Calculated properties

DFT (PBEsol) gives MoBaS3 [P6_3/mmc] (biaxial ε∥ = +0.8%, (11-20) plane) a density of states N(E) averaged over approximately EF ± 0.2 eV of 0.405 states/eV per atom, an electron spin polarization in an energy window around EF of 65.05 %, a maximum site-projected spin moment of 1.031 μB, an elastic strain energy of 0.921 meV per atom and a mean in-plane normal stress in the tension-positive convention of 0.965 GPa. r2SCAN+D3(BJ) predicts that trigonal Te [P3_221] (biaxial ε∥ = +1.6%, (0001) plane) has an elastic strain energy of 1.186 meV per atom and a mean in-plane normal stress in the tension-positive convention of 0.365 GPa. PET-OMat-S (machine-learned potential) gives SnZrS4 [Cmmm] (remark: without LO-TO splitting) a highest-frequency Γ mode without LO–TO splitting of 364 cm^-1. rSCAN gives AlFeBi2O6 [C2/m] (remark: doubtful: it includes the strain energy of another functional's geometry) an E_f of -1.70 eV atom⁻¹. PET-OMat-S (machine-learned potential) gives WC-type NbN a volume of 11.1 Å³/atom. Measurements on it find a volume of 10.44 Å³/atom (diffraction). GW (G₀W₀@LDA) gives AlLiCl4 [P-4m2] a computed VBM–CBM gap of 3.61 eV. DFT (PBEsol) predicts that Ga2Nb [P6/mmm] has a volume of 15.8 Å³/atom. GLLB-SC predicts that elpasolite YLiCs2Cl6 has an electron effective mass of 1.29 m₀.